formula	space group	system	method	remark	result	experiment
Hf₂WCN₂	P3m1	with the lattice vectors of Nb₂WCN₂	GGA-PBEsol	-	density of states within about 0.2 eV of the Fermi level 0.448 states/eV per atom; Drude plasma energy (mean over directions) 4.088 eV; Drude plasma energy (in the basal plane) 4.757 eV; Drude plasma energy (along c) 2.206 eV; resistivity times mean free path, ρλ (mean over directions) 11.66 10⁻¹⁶ Ω m²; resistivity times mean free path, ρλ (in the basal plane) 8.736 10⁻¹⁶ Ω m²	-
zirconium titanium germanide (ZrTiGe)	R3m	-	SCAN	-	density of states within about 0.2 eV of the Fermi level 0.494 states/eV per atom; mean Fermi velocity 2.346 10⁵ m/s	-
magnesium zinc oxide (MgZn₂O₃)	P3m1	under uniaxial strain of +1% in the [0001] direction	PBE0	-	theoretical band gap 3.67 eV	MgZn2O3 (alloy, P63mc): band gap = 3.99 eV (film, optical transmission)
AgAl intermetallic	P3̄m1	-	r²SCAN	without LO-TO splitting	highest zone-center phonon frequency 337 cm⁻¹	-
TiPdGe	F-43m	-	WC	-	theoretical smallest direct gap 1.519 eV	-
ZnCd3S4	P-43m	-	GGA-PBEsol	-	density 4.733 g/cm³; mean distance to the nearest neighbour 2.408 Å; lattice constant a 5.711 Å; mean distance from Zn to its 4 nearest neighbours 2.341 Å; mean distance from Cd to its 4 nearest neighbours 2.520 Å	-
TiSi₂C₃	P3m1	+1.5% biaxial strain parallel to (0001)	GW (G0W0 from PBE)	-	theoretical band gap 1.66 eV	-
hafnium titanium niobium nitride (HfTi₂NbN₄)	P6̄m2	with the lattice vectors of HfZr₂NbN₄	r²SCAN	-	density of states within about 0.2 eV of the Fermi level 0.463 states/eV per atom	-